Computed values

According to DFT (LDA), SnGeSSe (P3m1, trigonal) has a shear modulus (Hill average) of 16.45 GPa, a Young's modulus (Hill average) of 42.19 GPa, an elastic constant C11 of 59.20 GPa, an elastic constant C12 of 24.38 GPa, an elastic constant C13 of 22.03 GPa and an elastic constant C33 of 40.92 GPa.

At the SevenNet-l3i5 (machine-learned potential) level, the scandium gallium aluminum nitride ScGaAl2N4 (P-42m, tetragonal) shows a shear modulus (Hill average) of 73.79 GPa, a Young's modulus (Hill average) of 191.6 GPa, an elastic constant C11 of 217.4 GPa, an elastic constant C12 of 129.3 GPa, an elastic constant C13 of 128.7 GPa and an elastic constant C33 of 218.6 GPa.

At the MACE-MPA-0 (machine-learned potential) level, the magnesium zinc sulfide Mg6ZnS7 (I-4m2, tetragonal) shows a shear modulus (Hill average) of 20.83 GPa, a Young's modulus (Hill average) of 55.82 GPa, an elastic constant C11 of 93.75 GPa, an elastic constant C12 of 30.99 GPa, an elastic constant C13 of 50.01 GPa and an elastic constant C33 of 73.83 GPa.

According to MACE-MPA-0 (machine-learned potential), the iron cobalt silicide FeCoSi4 (Fd-3m, cubic) has a shear modulus (Hill average) of 41.91 GPa, a Young's modulus (Hill average) of 115.9 GPa, a highest zone-centre vibration of the computed cell of 327.8 cm⁻¹ and an energy relative to the R-3m order of 2.899 meV/atom.

According to SevenNet-l3i5 (machine-learned potential), CdIn2GeO6 (R3) has a shear modulus (Hill average) of 52.07 GPa, a Young's modulus (Hill average) of 139.6 GPa, an elastic constant C11 of 254.5 GPa, an elastic constant C12 of 139.4 GPa, an elastic constant C13 of 89.36 GPa and an elastic constant C33 of 195.6 GPa.

According to MACE-MPA-0 (machine-learned potential), SiGe (P6_3/mmc, hexagonal) has a shear modulus (Hill average) of 21.51 GPa, a Young's modulus (Hill average) of 59.00 GPa and an energy relative to the Imm2 structure of 335.3 meV/atom.

At the PET-OMat-S+D3(BJ) (machine-learned potential) level, the scandium indium gallium nitride Sc2In2GaN5 (R3m, rhombohedral) shows a shear modulus (Hill average) of 98.13 GPa, a Young's modulus (Hill average) of 250.8 GPa, an elastic constant C11 of 348.9 GPa, an elastic constant C12 of 132.6 GPa, an elastic constant C13 of 96.91 GPa and an elastic constant C33 of 344.4 GPa.

At the MACE-MPA-0 (machine-learned potential) level, the Co-Pt-Al compound CoPtAl2 (Fm-3m, cubic) shows a shear modulus (Hill average) of 42.27 GPa, a Young's modulus (Hill average) of 117.8 GPa, an elastic constant C11 of 200.9 GPa, an elastic constant C12 of 177.2 GPa, an elastic constant C44 of 91.62 GPa and a Poisson's ratio (Hill average) of 0.394.

At the MACE-MPA-0 (machine-learned potential) level, Mn3Fe3GaSi (R3m) shows a shear modulus (Hill average) of 74.14 GPa, a Young's modulus (Hill average) of 193.1 GPa, an elastic constant C11 of 301.7 GPa, an elastic constant C12 of 109.7 GPa, an elastic constant C13 of 78.32 GPa and an elastic constant C33 of 326.5 GPa.

According to DFT-r2SCAN, In5P3Bi2 (I-4m2, tetragonal) has a shear modulus (Hill average) of 23.47 GPa, a Young's modulus (Hill average) of 61.16 GPa, an elastic constant C11 of 91.18 GPa, an elastic constant C12 of 24.32 GPa, an elastic constant C13 of 40.45 GPa and an elastic constant C33 of 73.53 GPa.

According to MACE-MPA-0 (machine-learned potential), the copper aluminum oxide CuAlO2 (R3m, rhombohedral) has a shear modulus (Hill average) of 32.78 GPa, a Young's modulus (Hill average) of 89.57 GPa, an elastic constant C11 of 202.6 GPa, an elastic constant C12 of 109.7 GPa, an elastic constant C13 of 80.66 GPa and an elastic constant C33 of 116.3 GPa.

At the DFT-PBEsol level, Ga2AsSb (P3m1, trigonal) shows a shear modulus (Hill average) of 33.48 GPa, a Young's modulus (Hill average) of 84.27 GPa, an elastic constant C11 of 105.2 GPa, an elastic constant C12 of 39.62 GPa, an elastic constant C13 of 26.05 GPa and an elastic constant C33 of 129.5 GPa.

At the RPBE level, GaP (F-43m) (on the lattice of InP) shows a shear modulus (Hill average) of 30.83 GPa, a Young's modulus (Hill average) of 57.09 GPa, an elastic constant C11 of 55.60 GPa, an elastic constant C12 of -2.95 GPa, an elastic constant C44 of 31.92 GPa and a Poisson's ratio (Hill average) of -0.074. In the lab, unstrained GaP (zincblende, F-43m) shows a shear modulus of 58 GPa (isotropic polycrystal average), a Young's modulus of 142.9 GPa (isotropic polycrystal average) and a Poisson's ratio of 0.307.

At the Stillinger-Weber (force field) level, HgCd2SeTe2 (P3m1, trigonal) shows a shear modulus (Hill average) of 20.43 GPa, a Young's modulus (Hill average) of 53.37 GPa, an elastic constant C11 of 75.29 GPa, an elastic constant C12 of 32.15 GPa, an elastic constant C13 of 29.75 GPa and an elastic constant C33 of 78.92 GPa.

At the DFT-PBE level, Cu2ScGaO4 (P-3m1) shows a shear modulus (Hill average) of 48.70 GPa, a Young's modulus (Hill average) of 130.8 GPa, an elastic constant C11 of 198.4 GPa, an elastic constant C12 of 73.33 GPa and an elastic constant C13 of 93.26 GPa.

At the MACE-MPA-0 (machine-learned potential) level, HfNb2CN2 (P-3m1) shows a shear modulus (Hill average) of 122.1 GPa, a Young's modulus (Hill average) of 317.9 GPa, an elastic constant C11 of 420.9 GPa, an elastic constant C12 of 185.8 GPa, an elastic constant C13 of 202.7 GPa and an elastic constant C33 of 387.0 GPa.

According to DFT-PBEsol, cubic perovskite SrZrO3 has a shear modulus (Hill average) of 94.56 GPa, a Young's modulus (Hill average) of 238.1 GPa, an elastic constant C11 of 343.9 GPa, an elastic constant C12 of 75.26 GPa and an elastic constant C44 of 74.54 GPa. In experiments on SrZrO3 (perovskite, Pnma), the Young's modulus is 170 GPa.

According to DFT-PBEsol, In3As2Sb (P3m1, trigonal) has a shear modulus (Hill average) of 23.50 GPa, a Young's modulus (Hill average) of 60.95 GPa, an elastic constant C11 of 85.43 GPa, an elastic constant C12 of 34.75 GPa, an elastic constant C13 of 28.94 GPa and an elastic constant C33 of 94.22 GPa.

At the SevenNet-l3i5 (machine-learned potential) level, Ca4PTaS8 (C2/m) shows a shear modulus (Hill average) of 24.18 GPa and a Young's modulus (Hill average) of 62.93 GPa.

At the DFT-PBE level, the scandium indium aluminum oxide Sc2InAlO6 (R3, rhombohedral) shows a shear modulus (Hill average) of 84.26 GPa, a Young's modulus (Hill average) of 217.6 GPa, an elastic constant C11 of 317.9 GPa, an elastic constant C12 of 141.8 GPa and an elastic constant C13 of 103.4 GPa.

At the DFT (LDA) level, Al2PAs (R3m, rhombohedral) shows a shear modulus (Hill average) of 44.09 GPa, a Young's modulus (Hill average) of 112.3 GPa, an elastic constant C11 of 150.2 GPa, an elastic constant C12 of 53.69 GPa and an elastic constant C13 of 44.31 GPa.

At the DFT-PBE level, the potassium nickel fluoride K2NiF6 (Fm-3m, cubic) shows a shear modulus (Hill average) of 9.99 GPa, a Young's modulus (Hill average) of 25.68 GPa, an elastic constant C11 of 32.87 GPa, an elastic constant C12 of 13.39 GPa and an elastic constant C44 of 10.17 GPa.

At the SevenNet-0 (machine-learned potential) level, ZrSnSi2O8 (Immm, orthorhombic) shows a shear modulus (Hill average) of 117.5 GPa and a Young's modulus (Hill average) of 301.2 GPa.

At the DFT (LDA) level, L12 Au3Ag (Pm-3m, cubic) shows a shear modulus (Hill average) of 33.44 GPa, a Young's modulus (Hill average) of 94.23 GPa, an elastic constant C11 of 191.7 GPa, an elastic constant C12 of 162.2 GPa, an elastic constant C44 of 57.27 GPa and a Poisson's ratio (Hill average) of 0.409.

According to MACE-MPA-0 (machine-learned potential), PbSi4CGe4 (Imm2, orthorhombic) has a shear modulus (Hill average) of 27.30 GPa, a Young's modulus (Hill average) of 72.50 GPa, a Poisson's ratio (Hill average) of 0.328, a longitudinal speed of sound in a polycrystal of 4.653 km/s, a transverse speed of sound in a polycrystal of 2.354 km/s and an elastic Debye temperature of 284.9 K.

According to PET-MAD-S 1.6 (machine-learned potential), the scandium gallium arsenide ScGaAs2 (R-3m, rhombohedral) has a shear modulus (Hill average) of 23.69 GPa, a Young's modulus (Hill average) of 65.25 GPa, an elastic constant C11 of 134.7 GPa, an elastic constant C12 of 66.90 GPa, an elastic constant C13 of 59.83 GPa and an elastic constant C33 of 155.4 GPa.

According to CHGNet 0.3.0 (machine-learned potential), the lead iron zirconium oxide PbFe2ZrO6 (R3, rhombohedral) has a shear modulus (Hill average) of 33.59 GPa, a Young's modulus (Hill average) of 91.36 GPa, an elastic constant C11 of 184.7 GPa, an elastic constant C12 of 111.2 GPa, an elastic constant C13 of 72.69 GPa and an elastic constant C33 of 129.1 GPa.

At the PET-OMAD-S (machine-learned potential) level, MgAgAs-type ScAuSn shows a shear modulus (Hill average) of 43.55 GPa, a Young's modulus (Hill average) of 113.2 GPa, an elastic constant C11 of 134.9 GPa, an elastic constant C12 of 73.80 GPa, an elastic constant C44 of 55.20 GPa and a Poisson's ratio (Hill average) of 0.300.

According to PET-OMat-S (machine-learned potential), Hg4SSeTe2 (P3m1, trigonal) has a shear modulus (Hill average) of 13.19 GPa, a Young's modulus (Hill average) of 35.42 GPa, an elastic constant C11 of 55.46 GPa, an elastic constant C12 of 31.35 GPa, an elastic constant C13 of 24.93 GPa and an elastic constant C33 of 65.17 GPa.

According to DFT-PBEsol, zinc blende GaAs (F-43m, cubic) has a shear modulus (Hill average) of 43.23 GPa, a Young's modulus (Hill average) of 107.4 GPa, an elastic constant C11 of 109.7 GPa, an elastic constant C12 of 49.55 GPa and an elastic constant C44 of 55.15 GPa. Experiment gives it a shear modulus of 46.6 GPa, a Young's modulus of 116 GPa, a C11 of 119 GPa (zincblende, 300 K, recommended value), a C12 of 53.5 GPa (zincblende) and a C44 of 59.4 GPa (zincblende, single crystal, pure).

At the MACE-MPA-0 (machine-learned potential) level, the chromium tungsten molybdenum nitride Cr2WMoN4 (P3m1, trigonal) (P3m1 ordering, 14% unlike pairs) shows a shear modulus (Hill average) of 172.4 GPa, a Young's modulus (Hill average) of 448.2 GPa, an elastic constant C11 of 578.0 GPa, an elastic constant C12 of 265.8 GPa, an elastic constant C13 of 234.8 GPa and an elastic constant C33 of 751.7 GPa.

At the SevenNet-l3i5 (machine-learned potential) level, the gallium aluminum oxide GaAlO3 (Pm-3m, cubic) shows a shear modulus (Hill average) of 45.56 GPa, a Young's modulus (Hill average) of 126.3 GPa, an elastic constant C11 of 249.5 GPa, an elastic constant C12 of 153.6 GPa, an elastic constant C44 of 44.03 GPa and a Poisson's ratio (Hill average) of 0.387.